Calculated properties

## B2 PdCu (Pm-3m), at 10 GPa
r²SCAN results
resistivity ρ at 300 K: 3 μΩ-cm
measured: PdCu (Pm-3m) at ambient pressure: resistivity 5.48 μΩ cm (polycrystal, 295 K, resistometry)

## In2AsN (P-4m2)
GGA-PBE results
E_mix (ref. InAs and InN, both F-43m): 201.2 meV/atom

## GaSb
GGA-PBE results
average volume per atom: 30 Å^3/atom

## rock-salt CaS, (111) plane strained biaxially by +0.8%
r²SCAN results
E(ε) − E(0): 1.007 meV/atom
average in-plane normal stress (+ tensile, − compressive): 0.934 GPa

## rock-salt MgSe (Fm-3m)
GGA-PBEsol results
mass per unit volume: 4.239 g/cm^3
⟨dNN⟩: 2.725 angstrom
cell parameter a: 5.450 angstrom
average of the 6 shortest interatomic distances from the Mg site: 2.725 angstrom
measured: density 4.2 g/cm³ (rock salt), a = 5.45 Å (rock-salt, 298 K)

## L12 LaPd3 (Pm-3m), -2.4% biaxial strain in the (001) plane
r²SCAN results
min. optical phonon freq. at Γ (imag. as negative): 89.15 cm^-1

## HfNiGe (F-43m), -3.6% biaxial strain in the (001) plane, other dimensions held
r²SCAN results
calculated band gap: 0.7 eV

## α-AlLiO2, uniaxial [0001] strain of -1.5%
HSE06@PBE results
calculated Eg (direct): 8.462 eV

## ordered AlP0.5As0.5 (No. 166)
GFN1-xTB (tight binding) results
VRH shear modulus G: 38.40 GPa
E_Hill: 100.6 GPa
C11: 139.3 GPa
C12: 59.99 GPa
C13: 68.11 GPa
C33: 121.0 GPa

## AlBP2 (No. 156), uniaxial [1-100] strain of +3%, laterally clamped
GGA-PBEsol results
⟨dNN⟩: 2.090 angstrom
shortest B–neighbor distance in the first coordination shell: 1.984 angstrom
distance from B to its farthest first-shell neighbor: 2.166 angstrom

## antifluorite Na2Se (Fm-3m)
GGA-PBEsol results
B0: 25 GPa

## B3 ZnO, uniaxial [111] strain of -4.5%, laterally clamped
PBE0 results
calculated band gap: 3.1 eV
measured: unstrained ZnO (zinc blende, F-43m): band gap 3.27 eV